Simulation summary

According to PBE, a two-dimensional structure of BiSb₃Te₆ has an enthalpy of formation of -0.15 eV/atom.

According to r2SCAN, monoclinic HfMn₃Fe₃SiGe₅ (P2, #3) (+1.6% biaxial strain in the (100) plane) has a magnetization M of 1.02 Bohr magnetons per atom.

At the TASK level, trigonal ordered WS₀.₂₅Se₁.₇₅ (P3m1, #156) shows a computed direct gap E_g,dir of 1.203 eV.

At the MACE-MPA-0 (machine-learned potential) level, cubic RhFeCoSi (F-43m, #216) shows a lowest Γ-point phonon frequency excluding acoustic modes (imaginary reported as negative) of 189.0 cm⁻¹.

When unstrained C (diamond, Fd-3m) is measured, the band gap is 5.5 eV (300 K). According to PBEsol0, C (Fd-3m) (+4.5% uniaxial strain along [001]) has a computed band-gap energy of 5.72 eV.

Measurements on LiI (Fm-3m) find a volume of 27.00 Å³/atom (diffraction). At the MACE-MPA-0 (machine-learned potential) level, LiI (Fm-3m) shows a volume per atom of 27.7 Å3/atom.

According to PET-OMat-S+D3(BJ) (machine-learned potential), monoclinic ordered Sn₀.₁₂₅Si₀.₈₇₅C (Cm, #8) has a bulk elastic modulus of 202 GPa.

At the PBEsol level, CaPt5 (P6/mmm) shows a DOS near E_F (about ±0.2 eV) of 0.580 states/eV per atom.

At the MACE-MPA-0 (machine-learned potential) level, monoclinic Ga₂AlN₃ (Cm, #8) (+0.75% biaxial strain in the (001) plane) shows a total energy per atom referenced to zero strain of 1.272 meV per atom and a direction-averaged in-plane stress σ_ip (positive for tension) of 2.375 GPa.

According to r2SCAN, cubic PbTaO₃ (Pm-3m, #221) has a DOS near E_F (about ±0.2 eV) of 0.420 states/eV per atom.

At the PET-OMat-S (machine-learned potential) level, rhombohedral Ga₆AlP₃As₄ (R3m, #160) shows a C44 of 37.39 GPa, a Voigt-Reuss-Hill Poisson ratio ν_VRH of 0.239, an estimated Vickers hardness (empirical correlation) of 6.342 GPa, a polycrystalline longitudinal elastic wave velocity v_l of 5.263 km s⁻¹, a v_t (polycrystal) of 3.082 km s⁻¹ and an elastic-constant Debye temperature T_D of 360.5 K.

At the MACE-MPA-0 (machine-learned potential) level, cubic In₄Si₃O₁₂ (I-43d, #220) (remark: without LO-TO splitting) shows a highest optical phonon frequency at Γ of 963 cm⁻¹.